Simulation summary

Q: What does DFT-r2SCAN give for monoclinic LaSc2H3At6 (space group Cm)?
A: The hole mass (harmonic mean over directions) is 1.012 m_e.

Task: estimate the DFT-PBEsol result for trigonal Ga2Al2P3As (space group P3m1).
Answer: lowest optical phonon at the zone centre (negative if imaginary) 54.47 cm⁻¹

Task: estimate the optB88-vdW result for trigonal Sr2SeH2 (space group P-3m1).
Answer: theoretical band gap 2.04 eV

Task: estimate the DFT-HSE06 result for tetragonal LaAuZn2Ge (space group I4mm) (remark: doubtful: it includes the strain energy of another functional's geometry).
Answer: formation energy -0.65 eV/atom

Task: estimate the rev-vdW-DF2 result for orthorhombic SrZnO2 (space group Cmcm).
Answer: theoretical band gap 2.11 eV
In experiments on SrZnO2 (Pnma), the band gap is 3.95 eV (nanostructure, optical absorption edge).

Q: What does DFT-PBEsol give for monoclinic Ca2P2O7 (space group C2/m) (remark: without LO-TO splitting)?
A: The highest zone-center phonon frequency is 1069 cm-1.

Q: What does DFT-HSE06 give for Cd3HgSTe3 (space group Pm)?
A: The mean distance from Cd to its 4 nearest neighbours is 2.778 Å.

Q: What does DFT-r2SCAN give for orthorhombic MgTiO3 (space group Cmc21)?
A: The theoretical band gap is 2.91 eV.
Measurements on MgTiO3 (geikielite, R-3) find a band gap of 3.7 eV.

Task: estimate the WC result for cubic LaNiBi (space group F-43m).
Answer: hole mass (harmonic mean over directions) 0.154 m_e

Q: What does SCAN0 give for monoclinic Pb2Ti3O8 (space group C2/m)?
A: The theoretical band gap is 3.93 eV.

Q: What does DFT-HSE06 give for triclinic SnPbAuBr7 (space group P1)?
A: The theoretical smallest direct gap is 1.813 eV.

Task: estimate the DFT-PBEsol result for Nb6MoW2Pt3 (space group Immm).
Answer: formation energy -0.18 eV/atom

Task: estimate the DFT-HSE06 result for tetragonal Gd2AsN (space group P4/mmm) (remark: without LO-TO splitting).
Answer: highest zone-center phonon frequency 240 cm-1

Task: estimate the PET-OMat-S (machine-learned potential) result for orthorhombic Rh2Sn3Si (space group Fmm2).
Answer: lowest optical phonon at the zone centre (negative if imaginary) -25.86 cm⁻¹

Q: What does GFN1-xTB (tight binding) give for monoclinic Ga2Al3As5 (space group Cm)?
A: The volume is 22.6 Å³/atom.

Q: What does DFT-r2SCAN give for monoclinic BaCa3P4As4 (space group Cm)?
A: The shear modulus (Hill average) is 26.54 GPa, the Young's modulus (Hill average) is 67.69 GPa, the highest zone-centre vibration of the computed cell is 388.6 cm⁻¹, the energy of mixing from BaPAs and CaPAs in the P21/m structure is 33.76 meV/atom, the Poisson's ratio (Hill average) is 0.275 and the longitudinal speed of sound in a polycrystal is 4.625 km/s.

Q: What does DFT-r2SCAN give for cristobalite-type BPO4 (space group I-4) (remark: doubtful: two programs disagree under PBEsol)?
A: The thermal expansion coefficient along the c axis at 300 K is -2.370 10⁻⁶/K.
Measurements on it find a linear thermal expansion coefficient of 2.1 10⁻⁶/K (low-cristobalite type, along c, 298 to 1173 K, powder XRD).

Q: What does DFT-PBEsol give for triclinic ZnAgGaSe2S (space group P1)?
A: The theoretical smallest direct gap is 0.348 eV.

Q: What does Stillinger-Weber (force field) give for rhombohedral Hg6ZnS2Se5 (space group R3m)?
A: The lowest optical phonon at the zone centre (negative if imaginary) is 19.60 cm⁻¹.

Q: What does DFT-r2SCAN give for trigonal Cu2Al7 (space group P-31m)?
A: The density is 3.928 g/cm³, the mean distance to the nearest neighbour is 2.659 Å, the lattice constant a is 4.873 Å, the lattice constant c is 6.494 Å and the mean distance from the Cu site to its 12 nearest neighbours is 2.734 Å.

Q: What does HSEsol give for tetragonal Nb6WZn (space group I4/mmm)?
A: The theoretical band gap is 0.00 eV.

Task: estimate the DFT-r2SCAN result for monoclinic Sc2TeS2 (space group Cc).
Answer: density 3.940 g/cm³, mean distance to the nearest neighbour 2.576 Å, lattice constant a 6.610 Å, lattice constant b 11.55 Å, lattice constant c 6.567 Å and β of the conventional cell 108.8 °

Q: What does DFT (LDA) give for trigonal Mg3Sb2 (space group P-3m1) (+1% strain applied along the [0001] axis)?
A: The energy relative to the unstrained cell is 0.565 meV/atom and the uniaxial stress, positive in tension is 0.710 GPa.

Task: estimate the DFT-r2SCAN result for monoclinic NaSr2LaS4 (space group P2/m).
Answer: volume 26.4 Å³/atom

Q: What does DFT-r2SCAN give for AuGa (space group P63/mmc) (on the lattice of AuSn)?
A: The lowest optical phonon at the zone centre (negative if imaginary) is -43.19 cm⁻¹.

Q: What does DFT-PBEsol give for hexagonal HfMoCN (space group P-6)?
A: The elastic constant C33 is 549.3 GPa, the elastic constant C44 is 117.8 GPa, the Poisson's ratio (Hill average) is 0.310, the longitudinal speed of sound in a polycrystal is 6.218 km/s, the transverse speed of sound in a polycrystal is 3.262 km/s and the elastic Debye temperature is 478.3 K.

Q: What does DFT (LDA) give for trigonal SrZrP2O8 (space group P-3m1)?
A: The formation energy is -3.14 eV/atom.

Task: estimate the DFT-HSE06 result for monoclinic Ba2Ag5BiSe5S (space group Cm).
Answer: theoretical band gap 1.61 eV

Q: What does DFT-PBEsol give for orthorhombic ScGe2TaO6 (space group Amm2)?
A: The hole mass (harmonic mean over directions) is 0.802 m_e, the shear modulus (Hill average) is 35.69 GPa, the Young's modulus (Hill average) is 96.50 GPa, the Poisson's ratio (Hill average) is 0.352 and the longitudinal speed of sound in a polycrystal is 5.154 km/s.

Task: estimate the DFT (LDA) result for MgIr3 (space group Imm2) (at 3 GPa).
Answer: theoretical band gap 0.00 eV

Task: estimate the DFT-PBEsol result for tetragonal LiCd2AlSe4 (space group I-4) (at p = 4 GPa).
Answer: lowest optical phonon at the zone centre (negative if imaginary) 38.07 cm⁻¹, mean electronic relative permittivity 6.230, long-wavelength refractive index (mean over directions) 2.496 and birefringence (extraordinary less ordinary index) -0.040

Q: What does PET-OMAD-S (machine-learned potential) give for trigonal Ti2Ta3WC3 (space group P3m1)?
A: The bulk modulus is 209 GPa.